Calculated properties

We ran MS2 on TaAl₈ in No. 139 and found that its density of states within about 0.2 eV of the Fermi level is 0.564 states/eV per atom.
When MgCu₂SiSSe₃ in No. 1 (P1 ordering, 50% unlike pairs) is calculated with evGW0@r²SCAN, the calculated band gap is 1.78 eV.
We ran DFT-r2SCAN on SiGe in No. 156 and found that its bulk modulus is 84 GPa.
When In₂Al₅GaTe₄S₄ in No. 8 (+1.2% (100) biaxial strain) is calculated with r²SCAN+D3(BJ), the energy relative to the unstrained cell is 2.356 meV/atom and the mean in-plane stress, positive in tension is 1.145 GPa.
We ran HISS on Ba₄Co in No. 221 and found that its density of states within about 0.2 eV of the Fermi level is 0.734 states/eV per atom, its shear modulus (Hill average) is 9.06 GPa, its Young's modulus (Hill average) is 22.23 GPa, its elastic constant C11 is 22.40 GPa, its elastic constant C12 is 9.15 GPa and its elastic constant C44 is 11.17 GPa.
When cubic K₂SnCl₆ (-0.75% [110] uniaxial strain) is calculated with DFT-PBEsol, the volume is 27.0 Å³ per atom. Experimentally, unstrained K2SnCl6 (Fm-3m) has a volume of 27.64 Å³/atom (diffraction).
When MoAsP in Pca21 (+1% biaxial strain in the (001) plane) is calculated with PET-MAD-S 1.6 (machine-learned potential), the volume is 16.4 Å³ per atom.
When RbAlHf₂O₆ in No. 123 is calculated with MACE-MPA-0 (machine-learned potential), the lowest optical phonon at the zone centre (negative if imaginary) is 71.75 cm⁻¹.